Task: estimate the DFT-PBEsol result for Pb₄SSe₂Te (space group R3m) (-1.5% biaxial strain in the (11-20) plane).
Answer: mean atomic volume 28.3 A^3/atom

Q: What does PET-OMAD-S (machine-learned potential) give for strontium oxide (SrO) (space group P6₃/mmc)?
A: The mean atomic volume is 19.8 A^3/atom.
Experimentally, SrO (Fm-3m) has a volume of 14.99 Å³/atom (diffraction).